First-principles data

formula & space group & system & expt. & functional & remark & result \\
\hline
ordered HgSe$_{0.5}$Te$_{0.5}$ & R3m & - & - & PET-OMat-S+D3(BJ) (machine-learned potential) & - & formation energy per atom -0.11 eV/atom \\
Pb2SSe & R-3m & at 0.5 GPa & - & PET-OMat-S (machine-learned potential) & without LO-TO splitting & highest phonon wavenumber at q = 0 (without LO–TO splitting) 185 1/cm \\
ZrHfSi$_4$N$_6$ & P3m1 & - & - & RPBE & - & density of electronic states g(E) within roughly 0.4 eV on either side of the Fermi level 0.096 states/eV per atom \\
GeBi2I2 & R-3m & -2.4% biaxial strain in the (0001) plane & - & PBE+D3(BJ) & - & length of lattice vector a 4.199 Å; unit-cell parameter c 31.97 Å; D$_{calc}$ 7.597 g/cm3; average nearest-neighbor distance 3.034 Å; shortest I–neighbor distance in the first coordination shell 3.242 Å; longest I bond length in the first coordination shell 3.242 Å \\
potassium manganese iron fluoride K$_2$MnFeF$_8$ & P2$_1$/c & - & - & PBE+U & - & V/N 15.0 A^3/atom \\
tin tungsten oxide SnWO$_5$ & Amm2 & - & - & DFT-PBEsol & - & theoretical VBM–CBM gap 0.00 eV \\
calcium cadmium fluoride Ca$_3$CdF$_8$ & Cmmm & uniaxially strained by -2% along [001] & - & SevenNet-l3i5 (machine-learned potential) & - & ΔE vs. the undeformed cell 1.402 meV per atom; longitudinal stress in uniaxial tension (+) or compression (−) -1.610 GPa \\
zirconium tungsten molybdenum nitride ZrWMo$_2$N$_4$ & P2/m & under 3 GPa & - & AM05 & - & density of electronic states g(E) within roughly 0.2 eV on either side of the Fermi level 0.428 states/eV per atom \\
AlB3N4 & Imm2 & at 1 GPa & - & PBE+D3(BJ) & - & length of lattice vector a 2.635 Å; length of lattice vector b 12.87 Å; unit-cell parameter c 4.701 Å; D$_{calc}$ 2.406 g/cm3; average nearest-neighbor distance 1.498 Å; shortest N–neighbor distance in the first coordination shell 1.365 Å \\
GaIn$_3$PAs$_3$ & Pmm2 & uniaxially strained by -0.75% along [100] & - & DFT-PBEsol & - & length of lattice vector a 4.158 Å; length of lattice vector b 4.196 Å; unit-cell parameter c 11.93 Å; D$_{calc}$ 5.342 g/cm3; average nearest-neighbor distance 2.542 Å; shortest Ga–neighbor distance in the first coordination shell 2.483 Å \\
MgSiAs$_2$ & Pna2$_1$ & - & - & PET-OMAD-S (machine-learned potential) & - & V/N 23.5 A^3/atom \\
beta-NiAs$_2$ & - & - & volume = 16.29 Å³/atom (diffraction) & DFT-PBE & - & V/N 16.9 A^3/atom \\
chromium indium titanium oxide CrIn$_2$TiO$_6$ & P-6m2 & - & - & DFT (LDA) & - & magnetic moment 0.30 μ_B/atom \\
In$_3$PAsSb & Imm2 & - & - & DFT-PBEsol & - & formation energy per atom -0.12 eV/atom \\
cubic TiBaO$_3$ & - & biaxially strained by -1.2% in the (111) plane & unstrained TiBaO3 (Pm-3m): band gap = 3.41 eV (thermal gap from high-temperature equilibrium conductivity (above 600 C), conductivity minimum vs PO2) & DFT (LDA) & - & theoretical direct band gap 1.742 eV \\
zinc gallium aluminum oxide Zn$_6$GaAl$_3$O$_{12}$ & Cm & +2% equibiaxial strain in (001), other strain components zero & - & DFT-PBEsol & - & theoretical VBM–CBM gap 1.31 eV \\
BiSbSe$_3$ & Cm & - & - & r2SCAN+D3(BJ) & doubtful: it includes the strain energy of another functional's geometry & formation energy per atom -0.31 eV/atom \\
Fe$_2$CsSiAs & I4mm & - & - & DFT-r2SCAN & - & magnetic moment 0.54 μ_B/atom \\
CdPbSSe & R3m & - & - & LAK & doubtful: it includes the strain energy of another functional's geometry & formation energy per atom -0.64 eV/atom \\
Th-Pb compound Th$_3$Pb$_2$ & P4/mbm & - & - & DFT-PBEsol & - & C33 108.8 GPa; C44 49.67 GPa; Poisson's ratio (Voigt–Reuss–Hill average) 0.293; longitudinal acoustic velocity (polycrystalline average) 3.297 km s⁻¹; transverse elastic wave velocity in the polycrystal 1.784 km s⁻¹; Debye temperature (elastic) 189.8 K \\
Sn3PtSe8 & C2/m & -0.5% biaxial strain in the (001) plane & - & rev-vdW-DF2 & - & CBM effective mass 0.32 m₀ \\
W$_4$NS & I-4m2 & - & - & PET-MAD-S 1.6 (machine-learned potential) & - & V/N 13.8 A^3/atom \\
4H-Au & P63/mmc & started as P63/mmc & - & DFT-r2SCAN & doubtful: it includes the strain energy of another functional's geometry & E − E$_{fcc}$ 2.36 meV per atom \\
LuNbO4 & P-4m2 & at 10 GPa & - & DFT-PBEsol & doubtful & unit-cell parameter c 5.117 Å \\